When zinc-blende boron phosphide (ε_biax = +2.25% in the (001) plane, all other strains zero) is calculated with GGA-PBE (remark: without LO-TO splitting), the top zone-centre optical mode is 767 cm⁻¹. When unstrained BP (zinc blende, F-43m) is measured, the highest zone-centre phonon is 794 cm⁻¹ (300 K, Raman scattering).
When MoAg (Cmmm) is calculated with PET-MAD-S 1.6 (machine-learned potential) (remark: without LO-TO splitting), the top zone-centre optical mode is 184 cm⁻¹.
When Sr2HfRuO6 (I4/m) is calculated with MACE-MPA-0 (machine-learned potential) (remark: without LO-TO splitting), the top zone-centre optical mode is 730 cm⁻¹.
When rhombohedral AlAsBSb (#160) is calculated with PET-OMAD-S (machine-learned potential) (remark: without LO-TO splitting), the top zone-centre optical mode is 593 cm⁻¹.
When orthorhombic FeB2 (iron diboride) (#62) (+1% isotropic strain within the (010) plane) is calculated with r²SCAN (remark: without LO-TO splitting), the top zone-centre optical mode is 950 cm⁻¹.
When LiSbS2 (R-3m) (on the lattice of LiSbSe2) is calculated with PBE+D3 (remark: without LO-TO splitting), the top zone-centre optical mode is 258 cm⁻¹.
When hexagonal AsAuCa (#194) (-1% isotropic strain within the (10-10) plane) is calculated with PET-OMat-S (machine-learned potential) (remark: without LO-TO splitting), the top zone-centre optical mode is 210 cm⁻¹.
When open-framework silicon (Si24) (-1.5% isotropic strain within the (001) plane) is calculated with GGA-PBE (remark: without LO-TO splitting), the top zone-centre optical mode is 537 cm⁻¹. Measurements on unstrained Si (diamond, Fd-3m) find a highest zone-centre phonon of 520.2 cm⁻¹ (single crystal, 298 K, Raman scattering).